Q: What does DFT (LDA) give for tetragonal PdCo2Fe [P4/mmm]?
A: The V/N is 11.4 Å³/atom.

Q: What does MACE-MPA-0 (machine-learned potential) give for orthorhombic Bi2AuSb2 [Aea2]?
A: The V/N is 28.8 Å³/atom.

In experiments on HfO2 (Fm-3m), the volume is 11.15 Å³/atom (diffraction).
Q: What does vdW-DF-C09 give for c-HfO2?
A: The V/N is 10.7 Å³/atom.

Q: What does rev-vdW-DF2 give for tetragonal Sn2ZrPb3O9 [P4mm]?
A: The V/N is 14.2 Å³/atom.

Q: What does DFT-PBEsol give for orthorhombic Ni4CoSi10 [Immm] (-3% biaxial strain in the (100) plane)?
A: The V/N is 12.4 Å³/atom.

Task: estimate the DFT (r2SCAN) result for CsGaF4 [I-4m2].
Answer: V/N 19.8 Å³/atom

In experiments on SiC (R3m), the volume is 10.33 Å³/atom (diffraction).
Q: What does DFT (r2SCAN) give for rock-salt SiC [Fm-3m]?
A: The V/N is 8.2 Å³/atom.

Task: estimate the Stillinger-Weber (force field) result for monoclinic ZnCd3SSe3 [Pm].
Answer: V/N 25.6 Å³/atom

Task: estimate the DFT-PBE result for rhombohedral SnHg3Ca2 [R-3m].
Answer: V/N 27.1 Å³/atom

Q: What does DFT-PBE give for orthorhombic MoHfTi2Si4 [Pmm2]?
A: The V/N is 15.6 Å³/atom.

Measurements on InNaBr4 (P212121) find a volume of 32.80 Å³/atom (diffraction).
Q: What does optB88-vdW give for trigonal InNaBr4 [P3m1]?
A: The V/N is 29.1 Å³/atom.

Experiment gives BaSe (Fm-3m) at ambient pressure a volume of 35.94 Å³/atom (diffraction).
Q: What does DFT (r2SCAN) give for rock-salt BaSe [Fm-3m] (at 1 GPa)?
A: The V/N is 36.0 Å³/atom.

Q: What does PET-OMat-S (machine-learned potential) give for MnFePd3Co3 [Amm2]?
A: The V/N is 13.2 Å³/atom.

Task: estimate the GFN1-xTB (tight binding) result for AlB5N6 [R3] (at 2 GPa).
Answer: V/N 6.7 Å³/atom

Measurements on TaC (Fm-3m) find a volume of 11.04 Å³/atom (diffraction).
Task: estimate the DFT-PBE result for TaC [P63/mmc].
Answer: V/N 13.2 Å³/atom

Task: estimate the MACE-MPA-0 (machine-learned potential) result for Cd6S5Se [Cm] (+3% biaxial strain in the (001) plane).
Answer: V/N 27.5 Å³/atom